- SnSi11 [Cm], +3% biaxial strain in the (001) plane: GGA-PBEsol longest Sn bond length in the first coordination shell 2.587 Å, out-of-plane strain ε_⊥ for the (001) orientation -2.353 %
- Ni3Bi4 [C2/m]: GGA-PBE (remark: doubtful) longest Bi bond length in the first coordination shell 2.844 Å
- Al2PAs [R3m]: GGA-PBE hole conductivity effective mass (directional harmonic mean) 0.277 m_0, polycrystalline shear modulus in the Voigt-Reuss-Hill approximation 43.33 GPa, Young's modulus (Voigt–Reuss–Hill average) 108.9 GPa, C11 140.4 GPa, C12 46.06 GPa
- ZrMoCo6 [Pmm2]: GGA-PBE density of states within about 0.2 eV of the Fermi energy 1.156 states/eV per atom, near-E_F spin polarization -35.56 %, maximum spin magnetic moment on a single atom 0.769 μB
- Ga4 S2 Se1 Te1 [P3m1, trigonal]: PBE+D3(BJ) average volume per atom 24.1 Å3/atom
- double perovskite Ba2FeMoO6 [Fm-3m, cubic]: MS2 magnetic moment 0.01 μB/atom; vs expt.: net moment 0.39 μB/atom (give or take 0.1, with Fe on 1.5% of the Mo sites, at 5 K, by SQUID magnetometry, on a polycrystal)
- Al1 Ga1 P1 Sb1 [R3m, rhombohedral]: GGA-PBEsol density of states within about 0.2 eV of the Fermi energy 0.039 states/eV per atom
- Mg3 Pb5 S7 Se1 [R3m, rhombohedral], (0001)-plane biaxial strain: -0.8%: PBE0 calculated E_gap 0.84 eV
- Ge1 Ta1 W1 [P3m1, trigonal]: PET-OMAD-S (machine-learned potential) C44 58.35 GPa, Poisson's ratio (Voigt–Reuss–Hill average) 0.339, polycrystalline P-wave velocity 4.130 km/s, v_t (polycrystal) 2.040 km/s, Θ_D (elastic) 265.4 K
- ZnWO3 [R-3c]: GGA-PBEsol ΔH_f -1.60 eV atom⁻¹
- Ge2 Si1 [I-4m2, tetragonal], +2% biaxial strain in (001), no Poisson relaxation: GFN1-xTB (tight binding) (remark: without LO-TO splitting) top zone-centre optical mode 299 cm-1
- Ac2 Sn1 Zn1 [Fm-3m, cubic], (001)-plane biaxial strain: -1%: DFT-LDA average volume per atom 29.8 Å3/atom
- Al1 O3 Sc1 [C2/m, monoclinic], under uniaxial strain of -3% in the [010] direction: GGA-PBE longest O bond length in the first coordination shell 2.309 Å, mean transverse normal strain 0.569 %
- CrFeB8 [P2/m], +3% uniaxial strain along [100]: SCAN density of states within about 0.2 eV of the Fermi energy 0.138 states/eV per atom
- Al1 La3 O6 [R-3, rhombohedral]: SCAN electron effective mass m* 1.70 m_0
- Al1 Se1, two-dimensional (2D) nanosheet: r²SCAN a-axis length 3.764 Å, unit-cell parameter b 9.980 Å, average nearest-neighbor distance ⟨d_NN⟩ 2.452 Å, out-of-plane distance between the outermost atoms 3.180 Å
- Al1 As2 Ga1 [Pmc21, orthorhombic]: GGA-PBEsol electron effective mass m* 0.09 m_0
- Hg1 Mg2 Te5 Zn2 [R3m, rhombohedral], R3m atomic arrangement with 12% mixed pairs: GGA-PBEsol (remark: doubtful: it includes the strain energy of another functional's geometry) total energy minus that of the R3m configuration in which 0% of pairs are unlike -0.078 meV/atom
- Co1 Ni2 Pd1 [F-43m, cubic]: LAK magnetic moment 0.94 μB/atom
- Sr2NbPbO6 [P4/mmm]: DFT-LDA ΔH_f -2.68 eV atom⁻¹
- Mo4 S1 Se7 [Cm, monoclinic], (100)-plane biaxial strain: +1.6%: PBE+D3(BJ) hole conductivity effective mass (directional harmonic mean) 0.803 m_0, strain energy per atom 6.538 meV/atom, average in-plane stress (tensile positive) 3.433 GPa
- cubic BaTiO3 [Pm-3m], +1% uniaxial strain along [110], other dimensions held: GGA-PBEsol lowest zone-center optical phonon frequency (negative if imaginary) -223.1 cm-1
- SnGeSi12 [R3m]: GFN1-xTB (tight binding) average volume per atom 22.7 Å3/atom
- Pd3Ag3Sn2 [Pmm2]: GGA-PBEsol compression modulus 137 GPa